Simulation summary

TiSnSiO6 (P1) was studied in rigid-ion Morse (force field) (remark: doubtful: the cell and its end members may not have kept one structure), where its mixing energy relative to TiSi2O6 and TiSn2O6 in the C2 structure equals 118.0 meV per atom.
half-Heusler LuAuSn was studied in PET-MAD-S 1.6 (machine-learned potential), where its V/N equals 24 A^3/atom. As measured, it has a volume of 23.58 Å³/atom (diffraction).
the (0 0 1) CuAuSn surface (I4/mmm) (film 12.8 angstroms in thickness) was studied in GGA-PBEsol, where its calculated Eg equals 0.0 eV.
Bi incorporated on the Sb sublattice (Bi_Sb) in Ag3Pb3AuSb (Pmm2) (sublattice concentration 1/4) was studied in GGA-PBE, where its average DOS within approximately ±0.4 eV of the Fermi level equals 0.398 states/eV per atom.
Within revPBE, V substituting for Ti (site 2 of 2) in BaSrTi2O6 (Pm) (12.5% V) is found to have a M_tot per cell of 1 μ_B and a highest spin moment of any atom of 0.730 μ_B.
ordered In0.5Ga0.5N (Pmc21) was studied in GGA-PBEsol, where its V/N equals 13 A^3/atom.
BaSr3Sn4O12 (Pmm2) was studied in SevenNet-l3i5 (machine-learned potential), where its ΔEf equals -2.2 eV per atom.
Within SevenNet-0 (machine-learned potential), ScAlMgO4 (R3m) is found to have a V/N of 11 A^3/atom.
Within GGA-PBEsol, TaSiC2 (R3m) is found to have an average DOS within approximately ±0.2 eV of the Fermi level of 0.383 states/eV per atom, an average band velocity magnitude at EF of 3.738 10⁵ m/s, a G_VRH of 92.83 GPa, an isotropic Young's modulus in the Voigt–Reuss–Hill (VRH) scheme of 242.6 GPa, an elastic stiffness c11 of 400.7 GPa and an elastic stiffness c12 of 122.9 GPa.
Within PBEsol0, IrCo3Si4 (R3) is found to have a calculated energy of the lowest unoccupied state relative to the highest occupied state of 0.000 eV.
Within PBE+D3(BJ), the (0001) face of quartz (SiO2) (P3221) (film 5.5 angstroms in thickness) (remark: doubtful: it includes the strain energy of another functional's geometry) is found to have a specific surface energy of 2.3 J/m^2. Measurements on SiO2 (quartz, P3121) find a mean surface energy of 0.78 J/m² (powder).
The (110) surface of Eu2STe (P4/mmm) (6.2 Å film) was studied in GGA-PBE, where its workfunction equals 3.0 eV.
Within DFT-LDA, the (1 0 0) GeSc2SeTe3 surface (Imm2) (film 5.8 angstroms in thickness) (remark: doubtful: it includes the strain energy of another functional's geometry) is found to have a specific surface energy of 0.3 J/m^2.
Within GGA-PBEsol, HfTaCN (R3m) is found to have a V/N of 11 A^3/atom.
Within r2SCAN meta-GGA, the (11-20) ordered Hg0.5Zn0.5Se0.5Te0.5 surface (P3m1) (film 4.3 angstroms in thickness) is found to have an average nearest-neighbour interatomic distance of 2.494 Å, a film thickness measured between the outermost atomic centers of 3.076 Å and a smallest interatomic separation of 2.377 Å.
Within GGA-PBEsol, the (0 0 1) B20 NiSi surface (film 8.9 angstroms in thickness) is found to have a workfunction of 4.8 eV. Experimentally, NiSi (Pnma) has a work function of 4.84 eV.
Within PET-OMat-S (machine-learned potential), the (11-20) hexagonal close-packed Ag surface (film 7.2 angstroms in thickness) is found to have a specific surface energy of 0.8 J/m^2. In experiments on Ag (Fm-3m), the mean surface energy is 1.14 J/m².
Mg substituting for Cd (12-fold site) in KCd13 (Fm-3c) (1 in 26) was studied in GGA-PBEsol (remark: doubtful: the k-mesh, or the interpolation on it, may be too coarse), where its average DOS within approximately ±0.4 eV of the Fermi level equals 0.227 states/eV per atom.
the (1 1 0) L21 Ni2MnSn surface (film 6.3 angstroms in thickness) was studied in GGA-PBEsol, where its calculated Eg equals 0.0 eV.
Within GGA-PBEsol, the (1 1 0) YHg surface (Pm-3m) (film 7.8 angstroms in thickness) is found to have a workfunction of 3.7 eV.
the (11-20) In3P2As surface (P3m1) (film 8.5 angstroms in thickness) was studied in HSE06@PBE, where its calculated minimum direct band gap equals 1.622 eV.
the (0 0 1) ordered CoGe0.5Si0.5 surface (P21) (film 9.0 angstroms in thickness) was studied in GGA-PBEsol, where its workfunction equals 4.6 eV.
the (1 1 0) zinc-blende Si0.5Ge0.5 surface (F-43m) (hydrogen-terminated film, 3.9 Å thick) was studied in GGA-PBE (remark: doubtful: it includes the strain energy of another functional's geometry), where its γ (relative to bulk and molecular H2) equals 0.116 J/m^2.
Within GGA-PBEsol, W incorporated on the Zr sublattice (W_Zr) in Zr3O (P6322) (sublattice concentration 1/18) is found to have a unit cell dimension a of 5.549 Å, a c of 5.138 Å, a ⟨dNN⟩ (dopant site, 2-fold coordination) of 2.168 Å and a relative change in mean atomic volume of -1.806 %.
Within PBE+D3(BJ), a sheet of hexagonal GaTe (P63/mmc) (2 layers) is found to have a cleavage energy Ecl of 0.3 J/m^2.
The neutral C vacancy (V_C) in Ti3AlC (Pm-3m) (40 atoms/cell) was studied in LAK, where its average DOS within approximately ±0.4 eV of the Fermi level equals 0.666 states/eV per atom.
W3Al2MoN6 (Cm) was studied in GGA-PBE, where its ΔEf equals -0.4 eV per atom.
SrH2 (Fm-3m) was studied in GGA-PBEsol, where its calculated minimum direct band gap equals 2.685 eV.
the (11-20) Al2O3 surface (R3m) (film 9.0 angstroms in thickness) was studied in GGA-PBEsol, where its average nearest-neighbour interatomic distance equals 1.802 Å, its film thickness measured between the outermost atomic centers equals 8.666 Å and its smallest interatomic separation equals 1.706 Å.
the (11-20) NiSi2 surface (P-3m1) (film 7.1 angstroms in thickness) was studied in GGA-PBEsol, where its workfunction equals 4.6 eV. Experimentally, NiSi2 (Fm-3m) has a work function of 5.03 eV.
The (11-20) surface of Al4PAs2Sb (R3m) (8.2 Å film) was studied in revTPSS, where its EA equals 4.3 eV.
Within r²SCAN+D3(BJ)-ATM, Al substituting for Cd in CdZn5STe5 (P3m1) (1 in 4) (remark: doubtful: the moment doesn't fit the electron count, so bands are partly filled on this k-mesh) is found to have a M_tot per cell of 0.535 μ_B and a highest spin moment of any atom of 0.044 μ_B.